Task: estimate the GGA-PBE result for ordered Ga0.5Al0.5As (P-4m2, #115) (lattice fixed to that of GaAlP2).
Answer: calculated smallest direct gap 1.194 eV

Q: What does GW (G0W0 from PBE) give for TiO2 (P42/nmc) (on the lattice of HfO2)?
A: The calculated smallest direct gap is 3.210 eV.
When unstrained TiO2 (anatase, I41/amd) is measured, the smallest direct gap is 3.98 eV (experiment quoted from earlier work).

Task: estimate the HSE06@PBE result for PbZrO3 (I4/m).
Answer: calculated smallest direct gap 3.516 eV

Q: What does B3LYP give for ordered Hf0.5Ti0.5O2 (P-421m, #113) (-2.4% isotropic strain within the (110) plane)?
A: The calculated smallest direct gap is 4.318 eV.

Q: What does r²SCAN+rVV10 give for SrZnF4 (Cmc21, #36)?
A: The calculated smallest direct gap is 5.380 eV.

Q: What does optB88-vdW give for potassium tetrachloroplatinate (K2PtCl4) (P4/mmm, #123)?
A: The calculated smallest direct gap is 1.856 eV.

Task: estimate the HSE06@PBE result for Si2N2O (Cmc21) (-1% uniaxial strain along [001]).
Answer: calculated smallest direct gap 6.459 eV

Q: What does PBEsol0 give for GeSi2O6 (C2, #5)?
A: The calculated smallest direct gap is 7.375 eV.

Task: estimate the WC result for sodium oxide (Na2O) (Pn-3m, #224) (at 2 GPa).
Answer: calculated smallest direct gap 0.742 eV

Task: estimate the PBE0@PBE result for HgInGaTe4 (Aem2, #39).
Answer: calculated smallest direct gap 1.648 eV

Task: estimate the GGA-PBEsol result for Pb2Hg3Se5 (I-4m2, #119).
Answer: calculated smallest direct gap 0.351 eV

Q: What does HSE03 give for ScInGaN3 (P3m1) (+2.25% uniaxial strain along [1-100])?
A: The calculated smallest direct gap is 1.611 eV.

Q: What does optB88-vdW give for MoSSe (Cm) (-3.6% biaxial strain in the (100) plane)?
A: The calculated smallest direct gap is 1.083 eV.

Q: What does GGA-PBE give for Ge3Si3N8 (P-6) (+2.4% biaxial strain in the (0001) plane, other dimensions held)?
A: The calculated smallest direct gap is 2.629 eV.

Q: What does mBJ give for orthorhombic zinc silicon nitride?
A: The calculated smallest direct gap is 4.754 eV.

Task: estimate the PBEsol+D3(BJ) result for CuPt-ordered Ga2PAs (R3m).
Answer: calculated smallest direct gap 1.143 eV
In experiments on GaP0.5As0.5 (alloy, F-43m), the smallest direct gap is 2.04 eV (polycrystal, 1e+17 carriers per cm³, 300 K, electroreflectance).

Q: What does GW (G0W0 from PBE) give for SnSiC2 (P63mc) (+1.5% shear strain between [1-100] and [0001])?
A: The calculated smallest direct gap is 2.847 eV.

Task: estimate the HSE06@PBE result for a 2D form of ordered In0.75Ga0.25Se.
Answer: calculated smallest direct gap 2.488 eV

Task: estimate the WC result for cesium bromide (CsBr) (Pm-3m, #221) (lattice fixed to that of TlBr).
Answer: calculated smallest direct gap 4.153 eV
Experimentally, unstrained CsBr (CsCl type, Pm-3m) has a band gap of 7.3 eV (mostly low-temperature values).

Task: estimate the GGA-PBEsol result for a sheet of GaTe (-1% biaxial strain in its plane).
Answer: calculated smallest direct gap 1.460 eV

Q: What does LDA give for thallium bismuth telluride (TlBiTe2) (R-3m, #166)?
A: The calculated smallest direct gap is 0.179 eV.

Task: estimate the GGA-PBE result for ordered BaAl2As0.5P1.5 (P21, #4) (under uniaxial strain of -1% in the [100] direction).
Answer: calculated smallest direct gap 1.118 eV

Q: What does rVV10 give for ordered GeZr0.5Ti0.5O3 (Pmm2, #25) (at 3 GPa)?
A: The calculated smallest direct gap is 2.116 eV.

Task: estimate the HSE06@PBE result for MgHf2O5 (Cmcm, #63).
Answer: calculated smallest direct gap 6.554 eV